First-principles data

compound  space group  system  functional  remark  result  measured
Al₃Cu₄W  P4/mmm  -  EAM (force field)  -  bulk modulus 109 GPa  -
HgCu₂SiSSe₃  Cm  -  revM11  -  theoretical band gap 5.52 eV  -
Al₂AgO₃Br  Cm  -  DFT-HSE06  -  theoretical smallest direct gap 1.955 eV; shear modulus (Hill average) 21.88 GPa; Young's modulus (Hill average) 58.90 GPa; Poisson's ratio (Hill average) 0.346; longitudinal speed of sound in a polycrystal 4.559 km/s; transverse speed of sound in a polycrystal 2.211 km/s  -
Mn₂OSe  I-42d  -  DFT-r2SCAN  not the ground state; doubtful: the gap is so narrow that the bands may be inverted  hole mass (harmonic mean over directions) 0.196 m_e  -
La4Ti3O12  R-3  +2.4% biaxial strain in the (11-20) plane  DFT-HSE06  -  theoretical smallest direct gap 4.557 eV  unstrained La4Ti3O12 (R-3): band gap = 3.9 eV (powder, diffuse reflectance)
LaSnSbS6  P312  -  DFT-PBEsol  -  hole mass (harmonic mean over directions) 1.390 m_e; shear modulus (Hill average) 19.02 GPa; Young's modulus (Hill average) 51.85 GPa; elastic constant C11 101.5 GPa; elastic constant C12 60.83 GPa  -
Mg2Ge4TeS2Se3  Cm  -  DFT-PBEsol  -  density 4.985 g/cm³; mean distance to the nearest neighbour 2.680 Å; lattice constant a 20.33 Å; lattice constant b 3.928 Å; lattice constant c 6.796 Å; β of the conventional cell 109.5 °  -
Co₂LuLaSi₂  Imma  +2.4% uniaxial strain parallel to [100]  DFT-r2SCAN  -  volume 18.7 Å³/atom  -
MoMgSrBaO₆  F-43m  -  DFT-r2SCAN  -  mean electron mass 1.12 m_e  -
Sn₂BaI₆  R-3m  -  DFT-r2SCAN  doubtful: it includes the strain energy of another functional's geometry  energy of formation -1.16 eV/atom  -
SnGaCo  F-43m  -  DFT-PBEsol  -  bulk modulus 121 GPa  -
rhombohedral BiBaO₃  -  -  DFT-HSE06  -  theoretical band gap 1.01 eV  -
AlAu₄Ti  Cmmm  -  HSEsol  -  bulk modulus 179 GPa  -
Ga₃Pd₂La  P6/mmm  -  DFT-PBEsol  -  resistivity times mean free path, ρλ (along c) 16.23 10⁻¹⁶ Ω m²  -
AlAsGeSe  P3m1  -  HSE06+D3  without LO-TO splitting  top optical phonon 423 cm-1  -
Ti₆Zr₂HfCN₂  Cm  -  PET-OMat-S (machine-learned potential)  -  transverse speed of sound in a polycrystal 3.246 km/s; elastic Debye temperature 433.5 K  -